{"formula": "Pb2SnMgTe4", "sg": "C2/m, No. 12", "xc": "SOGGA", "remark": "doubtful: it includes the strain energy of another functional's geometry", "formation energy [eV per atom]": -0.43}
{"formula": "LuNbN2", "sg": "P63/mmc, No. 194", "xc": "MS2", "cell volume per atom [A^3/atom]": 11.6}
{"formula": "Cu2GaAlO4", "sg": "P-3m1, No. 164", "xc": "SevenNet-l3i5 (machine-learned potential)", "formation energy [eV per atom]": -1.70}
{"formula": "HfWCSi", "sg": "R3m", "xc": "LDA", "remark": "doubtful: the average over energy may be far from the value at the Fermi level itself, and can even change the other way", "mean density of states in a window of roughly ±0.2 eV centred on EF [states/eV per atom]": 0.311}
{"formula": "ZrNiAuSi2", "sg": "I-4m2, No. 119", "case": "fixed ZrNiCuSi2 cell", "xc": "r²SCAN", "elastic stiffness c33 [GPa]": 407.8, "elastic stiffness c44 [GPa]": 100.8, "polycrystalline Poisson's ratio ν (Hill average)": 0.345, "polycrystalline longitudinal sound velocity [km s⁻¹]": 6.227, "speed of sound (shear waves, polycrystal) [km s⁻¹]": 3.029, "elastic Debye temperature θD [K]": 421.8}
{"formula": "Fe2Mn5", "sg": "Immm, No. 71", "xc": "GGA-PBEsol", "remark": "doubtful", "mean density of states in a window of roughly ±0.2 eV centred on EF [states/eV per atom]": 1.422, "spin polarisation near the Fermi level [%]": -6.51, "largest atomic spin magnetic moment [μB]": 1.244}
{"formula": "gamma′-Ni3Al", "sg": "Pm-3m, No. 221", "xc": "LDA", "formation energy [eV per atom]": -0.45, "expt.": "formation enthalpy = -153.1 kJ/mol (cubic, 298 K)"}
{"formula": "Re2Co2Pd2GaAl", "sg": "P-4m2, No. 115", "xc": "PET-OMat-S (machine-learned potential)", "bulk modulus B0 [GPa]": 209}
{"formula": "Hf4V5", "sg": "I4/mmm, No. 139", "xc": "r²SCAN+D3(BJ)", "mean density of states in a window of roughly ±0.2 eV centred on EF [states/eV per atom]": 1.105, "spin polarisation near the Fermi level [%]": -34.92, "largest atomic spin magnetic moment [μB]": 2.007}
{"formula": "AgIn8Bi2", "sg": "C2/m, No. 12", "case": "-2.4% isotropic strain within the (100) plane", "xc": "GGA-PBEsol", "lattice constant a [Å]": 17.18, "b-axis lattice constant [Å]": 4.958, "lattice constant c [Å]": 6.770, "density ρ [g/cm3]": 8.430, "average nearest-neighbor distance ⟨dNN⟩ [Å]": 3.042, "minimum distance from Bi to its nearest neighbors [Å]": 3.180}
{"formula": "Cu3AsSe4", "sg": "Pmm2, No. 25", "xc": "PET-MAD-S 1.6 (machine-learned potential)", "cell volume per atom [A^3/atom]": 21.6}
{"formula": "Cu2CaSiSSe3", "sg": "Cm, No. 8", "xc": "GGA-PBEsol", "G_Hill [GPa]": 14.41, "Young's modulus (Voigt–Reuss–Hill average) [GPa]": 40.05, "polycrystalline Poisson's ratio ν (Hill average)": 0.389, "polycrystalline longitudinal sound velocity [km s⁻¹]": 4.218, "speed of sound (shear waves, polycrystal) [km s⁻¹]": 1.796}
{"formula": "Mg2ScZn", "sg": "I4/mmm, No. 139", "xc": "r²SCAN", "mean density of states in a window of roughly ±0.2 eV centred on EF [states/eV per atom]": 0.420}
{"formula": "delafossite PdCoO2", "sg": "R-3m, No. 166", "case": "under +2.4% shear between [1-100] and [0001]", "xc": "LDA", "calculated bandgap [eV]": 0.00, "expt.": "unstrained PdCoO2 (delafossite, R-3m): band gap = 0 eV (metallic, no gap)"}
{"formula": "RbInI4O12", "sg": "C2, No. 5", "case": "+1% biaxial strain parallel to (001), zero out-of-plane strain", "xc": "r²SCAN", "remark": "doubtful", "mh* (harmonic average over directions) [mₑ]": 2.914}
{"formula": "CaV3O8", "sg": "C2/m, No. 12", "xc": "HSE06", "net magnetization [μ_B/atom]": 0.08}
{"formula": "Hf3S4SeTe", "sg": "P3m1, No. 156", "xc": "rev-vdW-DF2", "cell volume per atom [A^3/atom]": 23.6}
{"formula": "RuCu3Al6", "sg": "P3m1, No. 156", "xc": "GGA-PBEsol", "cell volume per atom [A^3/atom]": 14.8}
{"formula": "C2H3HgClN", "sg": "P21/m, No. 11", "xc": "r²SCAN+D3(BJ)", "density ρ [g/cm3]": 4.424, "average nearest-neighbor distance ⟨dNN⟩ [Å]": 1.446, "lattice constant a [Å]": 3.779, "b-axis lattice constant [Å]": 6.089, "lattice constant c [Å]": 9.138, "lattice angle β of the conventional cell [°]": 98.43}
{"formula": "ZrSiS4", "sg": "I41/amd, No. 141", "xc": "r²SCAN", "formation energy [eV per atom]": -1.19}
{"formula": "CsSbN2", "sg": "Fd-3m, No. 227", "xc": "vdW-DF-C09", "cell volume per atom [A^3/atom]": 22.9}
{"formula": "Mo16AgAu", "sg": "C2/m, No. 12", "xc": "HSE06", "mean density of states in a window of roughly ±0.4 eV centred on EF [states/eV per atom]": 0.658}
{"formula": "TiPdNi4", "sg": "F-43m", "xc": "HSEsol", "mean density of states in a window of roughly ±0.2 eV centred on EF [states/eV per atom]": 0.413}
{"formula": "TaVPd", "sg": "P4mm, No. 99", "xc": "PET-OMat-S (machine-learned potential)", "cell volume per atom [A^3/atom]": 15.7}
{"formula": "KZnCl3", "sg": "Pm-3m, No. 221", "xc": "GGA-PBEsol", "cell volume per atom [A^3/atom]": 23.1}
{"formula": "IF3", "sg": "P-1, No. 2", "xc": "HSE06+D3", "density ρ [g/cm3]": 4.151, "average nearest-neighbor distance ⟨dNN⟩ [Å]": 1.929, "lattice constant a [Å]": 7.884, "b-axis lattice constant [Å]": 5.541, "lattice constant c [Å]": 6.736, "lattice angle β of the conventional cell [°]": 89.92}
{"formula": "RuAgF6", "sg": "R-3", "case": "-2.4% uniaxial strain along [0001]", "xc": "HSE06", "remark": "doubtful: the cell may not be fully relaxed", "E_strain [meV per atom]": -0.127}
{"formula": "SrCaAu2In2", "sg": "P-3m1, No. 164", "xc": "OFR2", "formation energy [eV per atom]": -0.67}
{"formula": "PbHg2ZnTe4", "sg": "R3m", "xc": "PET-OMAD-S+D3(BJ) (machine-learned potential)", "formation energy [eV per atom]": -0.07}
{"formula": "PdSe", "sg": "P63/mmc, No. 194", "xc": "HSE06", "cell volume per atom [A^3/atom]": 18.1, "expt.": "PdSe (P42/mbc): volume = 19.50 Å³/atom (153 K, diffraction)"}
{"formula": "PdAu2InBi", "sg": "P3m1, No. 156", "xc": "LDA", "mean density of states in a window of roughly ±0.2 eV centred on EF [states/eV per atom]": 0.452}
{"formula": "Ni4Cu3Zn", "sg": "I4/mmm, No. 139", "case": "-1.6% isotropic strain within the (100) plane", "xc": "GGA-PBEsol", "E_strain [meV per atom]": 7.105, "mean in-plane stress σ∥ (positive = tensile) [GPa]": -6.619}